Crystal	Symmetry	Case	experiment	Theory	Calculated smallest valence-to-conduction band gap at the same k-point [eV]
3C-SiC	F-43m	-	smallest direct gap 6.0 eV (3C, 298 K)	optB88-vdW	4.649
AlGa3N4	P3m1	-	AlGa3N4 (alloy, P63mc): band gap 3.95 eV (film, 106 nm, 300 K, spectroscopic ellipsometry)	PBE0@PBE	4.337
ZrSiC2	P63mc	+3% biaxial strain in the (0001) plane	-	GW (G0W0@PBEsol)	1.347
CTiO4	Cmmm	-	-	DFT-HSE06	1.038
K4HI3	P4/mmm	lattice parameters set to K4HBr3 values	-	PBE+D3(BJ)	3.812
beta-Si3N4	-	under 5 GPa pressure	Si3N4 (Fd-3m) at ambient pressure: band gap 5.05 eV	HSE06@PBE	6.128
SnSSe	Cc	-	-	DFT-HSE06	2.004
rock-salt AgBr	Fm-3m	-	AgBr (phase not stated): smallest direct gap 4.44 eV (4.2 K, exciton peak plus binding energy, optical absorption)	DFT-HSE06	3.989
CdHgSe2	P-4m2	-	-	B3LYP	1.018
In2GaAlN4	I-4	+3% biaxial strain parallel to (001)	-	PBE0@PBE	2.380
PbZrO3	Amm2	uniaxial [010] strain of +1%	-	DFT-r2SCAN	3.360
Mg2Zn2S3Se	Amm2	(100) plane strained biaxially by +2%, remaining dimensions unchanged	-	HSE06@PBE	2.848